Compound	Symmetry	System	Theory	Remark	Result	experimental value
LaYAl2O6	Imm2	-	DFT-PBEsol	doubtful	harmonic average of the effective mass of holes over crystal directions 1.020 m_0	-
YGe3	Cmcm	+2% biaxial strain in the (100) plane	SevenNet-l3i5 (machine-learned potential)	-	E$_{strain}$ 5.478 meV/atom; average in-plane normal stress (+ tensile, − compressive) 2.049 GPa	-
cobalt platinum nickel silicide CoPt$_2$Ni$_3$Si$_6$	P4mm	+1% axial strain in the [110] direction	MACE-MPA-0 (machine-learned potential)	-	atomic volume 12.7 Å3/atom	-
tungsten sulfide WS$_2$	R-3m	-	rev-vdW-DF2	-	atomic volume 17.9 Å3/atom	WS2 (R3m): volume = 17.74 Å³/atom (diffraction)
Co3Cu2Ni	C2/m	on the lattice of Co3Cu2Al	DFT-PBEsol	-	average distance from each atom to its closest neighbor 2.467 Å; average nearest-neighbor distance at the 12-coordinate Ni site 2.508 Å	-
Co$_5$Al$_7$ intermetallic	Amm2	-	HISS	doubtful: the run may have ended in a false, metastable or unconverged electronic or spin state	total magnetic moment per atom 0.51 μB/atom	-
lithium cadmium telluride Li$_2$CdTe$_2$	P2$_1$/m	at 1.5 GPa	DFT-HSE06	-	theoretical minimum direct band gap 1.628 eV	-
zirconium chromium nitride Zr$_4$CrN$_5$	R-3m	-	PBEsol+DMFT	-	largest screened d-shell local moment in the paramagnetic phase 2.405 Bohr magnetons; largest unscreened (instantaneous) d-shell local moment 2.749 Bohr magnetons	-